First-principles data

GGA-PBEsol gives HgSnSe (space group Cmme) a mean atomic volume of 25.7 Å³/atom.
SevenNet-0 (machine-learned potential) gives UAsSe (space group P4/nmm) a mean atomic volume of 22.0 Å³/atom. Experiment gives it a volume of 22.11 Å³/atom (diffraction).
GGA-PBEsol gives Ta2Nb2C3 (space group R3m) (4/4 SL) a mean atomic volume of 12.2 Å³/atom.
r2SCAN+rVV10 predicts that YNi2SiGe (space group Pma2) (2/2 SL) has a mean atomic volume of 15.1 Å³/atom.
GGA-PBEsol gives Mn2Co4SiGe (space group P4/nmm) (2 + 2 superlattice) a mean atomic volume of 11.0 Å³/atom.
PET-OMat-S (machine-learned potential) gives RuWCo2 (space group Pmm2) (1/1 SL) a mean atomic volume of 12.6 Å³/atom.
r²SCAN predicts that rock-salt YN (space group Fm-3m) has a mean atomic volume of 14.7 Å³/atom. Experimentally, it has a volume of 14.50 Å³/atom (diffraction).
SCAN gives NaTaO3 (space group R3c) a mean atomic volume of 11.8 Å³/atom. Experiment gives NaTaO3 (Pnma) a volume of 12.54 Å³/atom (diffraction).
GGA-PBEsol predicts that ordered CrCoAl0.5Ga0.5 (space group Amm2) (1/1 SL) has a mean atomic volume of 11.5 Å³/atom.
GGA-PBEsol predicts that ordered Ag2SiTe0.5S0.5Se2 (space group Pmc2_1) (2/2 SL) has a mean atomic volume of 24.1 Å³/atom.
GGA-PBEsol predicts that SrPd2GaSi (space group P4/nmm) has a mean atomic volume of 18.7 Å³/atom.
r²SCAN gives RuPSe (space group P21/c) a mean atomic volume of 16.4 Å³/atom.